Calculated properties

When cubic Rh₂CrSn (space group Fm3̄m, No. 225) is calculated with r²SCAN, the elastic shear modulus is 59 GPa and the Young's modulus is 159 GPa.
When rhombohedral GaMoF₆ (space group R3̄, No. 148) is calculated with r²SCAN+U, the volume per atom is 13 Å3/atom.
When cubic Cs₂NiF₆ (space group Fm3̄m, No. 225) is calculated with r²SCAN, the formation energy is -2.5 eV per atom.
When tetragonal CsCaCuC₄ (space group I4̄m2, No. 119) is calculated with r²SCAN, the formation energy is 0.3 eV per atom.
When trigonal GaCr₃Se₆ (space group P31m, No. 157) is calculated with PBE, the formation energy is -0.5 eV per atom.
We ran r²SCAN+U on monoclinic Cs₂CoO₃ (space group Cc, No. 9) and found that its formation energy is -1.3 eV per atom.
We ran r²SCAN on triclinic RbCuMnF₆ (space group P1̄, No. 2) (remark: the magnetic order is undecided) and found that its highest magnetic moment on any atom is 3.23 Bohr magnetons, its μ_0M_s is 0.00 T and its energy advantage of parallel spin alignment over the best alternative arrangement is -18 meV per magnetic atom.
We ran r²SCANh on FePdCl6 (space group C2) and found that its r2SCANh band gap is 1.53 eV and its difference between the direct and fundamental band gaps (r2SCANh) is 0.06 eV.
When c-Si is calculated with PBE, the calculated smallest direct band-gap energy E_g,dir is 2.55 eV. Measurements on it find a smallest direct gap of 3.4 eV (298 K, at Γ).
We ran r²SCAN+rVV10 on orthorhombic W₃TeSe₅ (space group Cmc2₁, No. 36) and found that its mass density is 9.18 g cm⁻³, its energy relative to competing phases is 15 meV/atom and its cohesive energy E_c is 5.09 eV per atom.
We ran r²SCAN on trigonal Tl₂Pb₇S₁₀ (space group P3̄m1, No. 164) and found that its formation energy is -0.5 eV per atom.
We ran HSE06 on monoclinic Li₅(HF₂)F₄ (space group C2, No. 5) and found that its calculated VBM–CBM gap is 10.2 eV.
When monoclinic Bi₂RhS₄Cl (space group C2/m, No. 12) is calculated with r²SCAN+rVV10, the net spin moment is 0.0 μB/atom.
When tetragonal LiAlS₂ (space group I4̄2d, No. 122) is calculated with r²SCAN+rVV10, the mass density is 2.08 g cm⁻³, the energy relative to competing phases is -77 meV/atom and the cohesive energy E_c is 4.35 eV per atom.
When monoclinic KOs(PO₄)₂ (space group C2/m, No. 12) is calculated with HSE06, the net spin moment is 0.0 μB/atom.
When Co3Mn2O6(OH)4 (space group Cm) is calculated with r²SCAN+rVV10, the highest magnetic moment on any atom is 3.19 Bohr magnetons.
We ran r²SCAN on rhombohedral Fe₅N₄ (space group R3m, No. 160) and found that its highest magnetic moment on any atom is 3.38 Bohr magnetons and its μ_0M_s is 0.00 T.
We ran HSE06 with spin-orbit coupling on orthorhombic PbSnSeS (space group Pmn2₁, No. 31) and found that its minimum direct gap minus fundamental gap from HSE06 with spin-orbit coupling is 0.23 eV and its HSE06 band gap reduction due to spin-orbit coupling is 0.15 eV.
When tetragonal EuZnBiSb (space group I4/mmm, No. 139) is calculated with r²SCAN, the highest magnetic moment on any atom is 6.90 Bohr magnetons, the μ_0M_s is 0.00 T, the spin polarization ratio at the Fermi energy (absolute value) is 0.0 % and the energy advantage of parallel spin alignment over the best alternative arrangement is -12 meV per magnetic atom.
When trigonal K₄Nb₄V₂O₁₇ (space group P3̄m1, No. 164) is calculated with r²SCAN+rVV10, the elastic shear modulus is 53 GPa and the Young's modulus is 130 GPa.
When orthorhombic Li₂CrO₄ (space group Fddd, No. 70) is calculated with PBE, the net spin moment is 0.0 μB/atom.
We ran HSE06 on hexagonal Mg₃BN₃ and found that its calculated VBM–CBM gap is 2.5 eV.
When LiTcO4 (space group C2/c) is calculated with r²SCAN, the net spin moment is 0.0 μB/atom.
We ran HSE06 on TlAlTe2 (space group I4/mcm) and found that its calculated smallest direct band-gap energy E_g,dir is 1.09 eV, its mass density is 6.35 g cm⁻³ and its energy relative to competing phases is -90 meV/atom.
We ran r²SCANh on Mg2ZnMoO6 (space group R3) and found that its calculated smallest direct band-gap energy E_g,dir is 3.47 eV, its mass density is 4.89 g cm⁻³ and its energy relative to competing phases is 75 meV/atom.
We ran r²SCAN on tetragonal LaGa₂Al₂ (space group I4/mmm, No. 139) and found that its formation energy is -0.6 eV per atom.
We ran PBE on C15 ZrMn2 (space group Fd-3m) and found that its formation energy is -0.2 eV per atom. In experiments on ZrMn2 (P63/mmc), the formation enthalpy is -74.1 kJ/mol, or -0.256 eV/atom (powder, high-temperature direct synthesis calorimetry).
We ran PBEsol on monoclinic KVMoO₆ (space group Cm, No. 8) and found that its volume per atom is 14 Å3/atom.
We ran r²SCAN+rVV10 on rhombohedral Cs₄BiSbCl₁₂ (space group R3̄m, No. 166) and found that its volume per atom is 31 Å3/atom.
We ran r²SCAN+U on orthorhombic Mn₃O₂F₂ (space group Imma, No. 74) and found that its mass density is 4.33 g cm⁻³ and its energy relative to competing phases is 65 meV/atom.
We ran r²SCAN on rhombohedral Y₂Rh₃Ge (space group R3̄m, No. 166) and found that its formation energy is -0.9 eV per atom.
We ran PBE on monoclinic MnFe₂P₆ (space group P2/m, No. 10) and found that its volume per atom is 13 Å3/atom.